Computed values

## NbF5 in P4/n, No. 85
TASK results
calculated VBM–CBM gap: 6.16 eV

## BaSrNH in Cm
HSE06@PBE results
calculated VBM–CBM gap: 2.85 eV

## FePdSe4 in P21/c, No. 14
HISS results
calculated VBM–CBM gap: 0.00 eV

## LiCdAlTe3 in Cm
r²SCAN50 results
calculated VBM–CBM gap: 4.51 eV

## CdZn5Se2Te4 in P3m1, No. 156
SCAN results
calculated VBM–CBM gap: 0.61 eV

## Fe5Ni4Si3 in C2/m, No. 12
DFT (PBEsol) results
calculated VBM–CBM gap: 0.00 eV

## elpasolite Cs2NaScCl6
DD-r²SCANH results
calculated VBM–CBM gap: 7.70 eV

## Hf2GeSiO8 in P-4m2, No. 115, +1.5% (001) biaxial strain, out-of-plane dimension fixed
HSE06@PBE results
calculated VBM–CBM gap: 4.17 eV

## CrPd2O6 in C2/m, No. 12, alternating spin-up and spin-down (010) planes
HSE06 hybrid DFT results
calculated VBM–CBM gap: 1.31 eV

## ZrSiO4 in Cmmm, No. 65
AM05 results
calculated VBM–CBM gap: 1.26 eV
experiment: ZrSiO4 (I41/amd): band gap 7.1 eV (estimate from synchrotron-excited luminescence spectra)

## In2Cu2BiSb in P-4m2, No. 115
sX-LDA results
calculated VBM–CBM gap: 0.00 eV

## Ba4Co4SiGe3 in I4mm, -0.5% biaxial strain in the (001) plane
r2SCAN meta-GGA results
calculated VBM–CBM gap: 0.00 eV

## Hf3ZrS6Se2 in C2/m, No. 12
TM results
calculated VBM–CBM gap: 0.70 eV

## B20 CoGe in P213, No. 198, ε_biax = +0.75% in the (111) plane
HSE06 hybrid DFT results
calculated VBM–CBM gap: 0.00 eV
experiment: unstrained CoGe (P213): band gap 0 eV (metallic, no gap)

## Zr4PbC2Se in P-6m2, No. 187
HSE06 hybrid DFT results
calculated VBM–CBM gap: 0.00 eV

## MgGa2S2Se2 in P1, No. 1
HSE06 hybrid DFT results
calculated VBM–CBM gap: 3.26 eV

## CoNiAl3 in Imm2, +1% biaxial strain in the (100) plane
revTPSS results
calculated VBM–CBM gap: 0.00 eV

## Ga4AlAs3Sb2 in Imm2, No. 44, ε_biax = -0.75% in the (100) plane
r2SCAN meta-GGA results
calculated VBM–CBM gap: 0.61 eV

## FeTaNbO6 in Cm, spins parallel
HSE06 hybrid DFT results
calculated VBM–CBM gap: 2.81 eV

## TaNb5P6 in Amm2
r2SCAN meta-GGA results
calculated VBM–CBM gap: 0.00 eV

## RbKSrCr2O8 in R3m, No. 160, ε_biax = +4.5% in the (0001) plane
DD-PBE0 results
calculated VBM–CBM gap: 6.23 eV

## YScAu2Cd2 in P4/mmm, +3% biaxial strain in the (110) plane, other dimensions held
DFT-LDA results
calculated VBM–CBM gap: 0.00 eV

## LiTaS3 in Pnma, No. 62, ε_biax = +2% in the (010) plane
r2SCAN meta-GGA results
calculated VBM–CBM gap: 1.00 eV

## ZrNi7 in P-6m2, on the lattice of TaNi7
r2SCAN meta-GGA results
calculated VBM–CBM gap: 0.00 eV